compound; symmetry; system; theory; calculated VBM–CBM gap [eV]; expt.
B20 cobalt monosilicide; P213; under uniaxial strain of -1.2% in the [110] direction; hybrid DFT (HSE06); 0.00; -
K2YTlI6; R3; -; hybrid DFT (HSE06); 3.91; -
rock-salt strontium selenide; Fm-3m; -3.6% biaxial strain parallel to (001); DSH; 3.50; unstrained SrSe (NaCl type, Fm-3m): optical gap 3.73 eV (300 K, absorption edge)
magnesium tungsten arsenide (Mg3WAs3); Cmcm; -; HSE12s; 0.00; -
ordered Sr0.5Ca0.5C2N2S2; C2; -; SCAN; 4.05; -
Mo7Ir intermetallic; Pm-3; using the Ta7Ir cell parameters; DFT (r2SCAN); 0.00; -
Ba3Sr3As2PBr3; Cm; +2.4% biaxial strain parallel to (010); N12-SX; 2.05; -
ε-indium sulfide; -; -; r2SCANh; 1.63; In2S3 (β, I41/amd): band gap 2.1 eV (indirect)
ordered In0.75Ga0.25Se0.75S0.25; Cm; P = 2 GPa; HSE06+D3(BJ); 1.40; -
HfMo3S5Te3; P3m1; -; rVV10; 0.00; -
Be2PN3; Cmc21; P = 10 GPa; hybrid DFT (HSE06); 6.34; -
InAl2B2N5; Imm2; under uniaxial strain of -3% in the [001] direction; DSH; 4.35; -
ordered In0.5Al0.5Sb; P-4m2; P = 3 GPa; LAK; 1.18; -
elpasolite cesium sodium yttrium fluoride; Fm-3m; -; GW (G₀W₀@r2SCAN); 10.58; -
CsHS; P21/m; -; hybrid DFT (HSE06); 4.25; -
MgZr2Rh intermetallic; P4mm; -; MS-B86bl; 0.00; -
Ta2Si (ditantalum silicide); I4/mcm; under uniaxial strain of +2.4% in the [100] direction; hybrid DFT (HSE06); 0.00; unstrained Ta2Si (I4/mcm): band gap 0 eV (metallic, no gap)
Ca6S5Se; C2/m; P = 4 GPa; hybrid DFT (HSE06); 3.17; -
Al3P2Sb; I-4m2; -; DFT (LDA); 0.92; -
AgSc4Zr; P4/mmm; -; PBEsol+SOC; 0.00; -
SrCaNCl; P63mc; -; evGW0@r2SCAN; 3.78; -
ZrZnAl2 intermetallic; Cmmm; -; DFT (r2SCAN); 0.00; -
ordered Ca4Sn0.5Ge0.5P; I4/mmm; -; r2SCAN+rVV10; 0.00; -
ordered Mg0.5Zn0.5O; P-6m2; -; hybrid DFT (HSE06); 2.81; Mg0.5Zn0.5O (alloy, P63mc): band gap 4.5 eV (film)